DFT results

Task: estimate the DFT-HSE06 result for Pd2AuAl3 (P4/mmm).
Answer: lowest optical phonon at the zone centre (negative if imaginary) 50.07 cm⁻¹

Task: estimate the DFT-r2SCAN result for CdHg2MgSSe3 (Pm).
Answer: hole mass (harmonic mean over directions) 0.240 m_e, highest zone-centre vibration of the computed cell 321.0 cm⁻¹ and energy of mixing from Cd3MgSSe3 and Hg3MgSSe3 in the Pm structure 4.987 meV/atom

Task: estimate the DFT-r2SCAN result for SnPbTi2O6 (I4mm) (remark: doubtful: two programs disagree under PBEsol).
Answer: bulk modulus 75 GPa

Task: estimate the DFT-PBEsol result for antiperovskite Ba3SnO (Pm-3m).
Answer: bulk modulus 41 GPa

Task: estimate the DFT-HSE06 result for Tl3SeCl (C2/m).
Answer: calculated band gap 0.68 eV

Task: estimate the DFT-PBEsol result for MgTe2 (I4/mcm).
Answer: volume 26.8 Å³/atom
Measurements on MgTe2 (Pa-3) find a volume of 28.89 Å³/atom (diffraction).

Q: What does DFT (LDA) give for CdCo3Ge2 (P6/mmm)?
A: The volume is 13.9 Å³/atom.

Q: What does DFT (LDA) give for Pt9CdIn2 (P-3m1)?
A: The formation energy is -0.31 eV/atom.

Task: estimate the DFT-r2SCAN result for SrCa4CdS6 (C2/m) (on the lattice of SrCa4CdSe6) (remark: without LO-TO splitting).
Answer: highest zone-center phonon 237 cm-1

Q: What does DFT-PBEsol give for Ga2Te5 (I4/m) (+2.4% shear strain between [001] and [110])?
A: The energy relative to the unstrained cell is 0.952 meV/atom and the shear stress is 0.422 GPa.

Task: estimate the MACE-MPA-0 (machine-learned potential) result for HfScAu8Zn2 (P-1).
Answer: lowest optical phonon at the zone centre (negative if imaginary) 40.73 cm⁻¹

Task: estimate the DFT-r2SCAN result for SrTlO6I (P312).
Answer: electron effective mass 0.44 m_e

Task: estimate the DFT-PBEsol result for NbRuCuAl (F-43m) (remark: without LO-TO splitting).
Answer: highest zone-center phonon 286 cm-1

Task: estimate the DFT-r2SCAN result for Hg3Se2Te (P3m1) (remark: without LO-TO splitting).
Answer: highest zone-center phonon 169 cm-1

Q: What does DFT-PBEsol give for Cd2SnS2Se (P3m1)?
A: The bulk modulus is 72 GPa.

Task: estimate the DFT-HSE06 result for Pb4CdSTe4 (R-3m).
Answer: calculated smallest direct gap 1.090 eV